{"compound": "SrC2", "space_group": "C2/m", "method": "PET-OMAD-S (machine-learned potential)", "volume [Å³ per atom]": 19, "experiment": "SrC2 (I4/mmm): volume = 19.09 Å³/atom (diffraction)"}
{"compound": "orthorhombic Hf1 Mg1 Pd2", "space_group": "Cmmm", "method": "SOGGA", "volume [Å³ per atom]": 17}
{"compound": "rhombohedral lithium niobate", "space_group": "R3c", "system": "+1% equibiaxial strain in (11-20)", "method": "HSE", "volume [Å³ per atom]": 11, "experiment": "unstrained LiNbO3 (R3c): volume = 10.62 Å³/atom (293 K, diffraction)"}
{"compound": "cubic Co1 Ge1 Sn1", "space_group": "F-43m", "method": "DFT-LDA", "volume [Å³ per atom]": 16}
{"compound": "tetragonal Cu2 In2 Pd1 Pt1 Zr2", "space_group": "P-4m2", "method": "MACE-MPA-0 (machine-learned potential)", "volume [Å³ per atom]": 18}
{"compound": "rhombohedral F6 Fe1 Rb1", "space_group": "R-3m", "method": "MACE-MPA-0 (machine-learned potential)", "remark": "doubtful: it relaxed to a cell whose proportions differ from the given one's by over 8%", "volume [Å³ per atom]": 19}
{"compound": "monoclinic ordered BSi0.5Ge1.5P", "space_group": "C2", "method": "HSE", "volume [Å³ per atom]": 16}
{"compound": "Ca2Zn4S5Se", "space_group": "P3m1", "method": "r²SCAN", "volume [Å³ per atom]": 23}
{"compound": "BiInS3", "space_group": "P21/m", "system": "-0.8% biaxial strain in the (010) plane", "method": "r²SCAN", "volume [Å³ per atom]": 26}
{"compound": "zinc-blende ZnSe", "space_group": "F-43m", "method": "GAM", "volume [Å³ per atom]": 25, "experiment": "volume = 22.55 Å³/atom (diffraction)"}
{"compound": "tetragonal O4 Sn1 Ti1", "space_group": "I-4m2", "method": "AM05", "volume [Å³ per atom]": 13}
{"compound": "monoclinic Cu2 Mg1 S1 Se3 Sn1", "space_group": "Cm", "method": "GGA-PBEsol", "volume [Å³ per atom]": 23}
{"compound": "rhombohedral ordered Mg0.2Cd0.8S0.4Se0.6", "space_group": "R3m", "system": "-4.5% uniaxial strain parallel to [0001]", "method": "r2SCAN+rVV10", "volume [Å³ per atom]": 26}
{"compound": "orthorhombic Pt1 Ru1 W2", "space_group": "Amm2", "method": "r2SCAN+SOC", "volume [Å³ per atom]": 15}
{"compound": "LaFe2Si", "space_group": "R-3m", "method": "r²SCAN", "volume [Å³ per atom]": 19}
{"compound": "tetragonal Ga1 Y3", "space_group": "P4/mmm", "method": "DFT-LDA", "volume [Å³ per atom]": 26}